First-principles data

Formula	Space group	System	Theory	Remark	Atomic volume [Å3/atom]	expt.
Co3Ga2Al	I4/mmm	-	PET-OMat-S (machine-learned potential)	-	12	-
MnNb3	P4/nmm	-	HSE06 hybrid DFT	not the ground state	18	-
Co6NiPt	C2/m	+1.2% uniaxial deformation along [100]	PET-OMat-S (machine-learned potential)	-	12	-
Ca5O15Sb3Ta	P3m1	-	GGA-PBEsol	-	13	-
ClCuLaO7Ta2	P4/mmm	-	GGA-PBEsol	-	15	-
Ni7GeSi6	P4/mmm	-	GGA-PBEsol	-	11	-
Ga2N4ScY	Pmm2	-	PET-OMat-S (machine-learned potential)	-	14	-
half-Heusler TiCoAs	F-43m	-	SCAN	-	14	-
RhNiAgIr3	Amm2	-	BEEF-vdW	-	15	-
Se2Sr2Te	I4/mmm	-	PET-MAD-S 1.6+D3(BJ) (machine-learned potential)	-	30	-
CrIrMnNi	Pmmm	-	r2SCAN meta-GGA	not the ground state; doubtful	12	-
Ir2Rh4Al3Ge3	Pmmm	-	PET-OMat-S (machine-learned potential)	-	14	-
Mo3Nb5	P4/mmm	-	SOGGA	-	16	-
SSeSn	P63mc	(0001) in-plane biaxial strain of +3%	DFT-LDA	-	24	-
Pt3Rh2	R-3m	-	r2SCAN meta-GGA	-	15	-
Au3Si2Y	P6/mmm	-	DFT-LDA	-	18	-
Mo3Ta4	C2/m	(001) in-plane biaxial strain of -1%	MACE-MPA-0 (machine-learned potential)	-	17	-
AuCdF5	P-1	(001) in-plane biaxial strain of -2.25%	PET-OMat-S+D3(BJ) (machine-learned potential)	-	16	-
ordered In0.5Al3.5NP3	Pmm2	-	GFN1-xTB (tight binding)	-	20	-
InBiSe2	C2/c	-	r2SCAN meta-GGA	-	29	-
MoPO5	C2/c	at 8 GPa	r2SCAN meta-GGA	-	11	MoPO5 (Cc) at ambient pressure: volume = 12.23 Å³/atom (300 K, diffraction)
AlFeOsTi	F-43m	(001) in-plane biaxial strain of +2.4%	OFR2	-	13	-
tetragonal tungsten bronze K2LaNb5O15	P4/mbm	-	CHGNet 0.3.0+D3(BJ) (machine-learned potential)	-	14	-
CsIrS2	R3m	-	optB88-vdW	-	23	-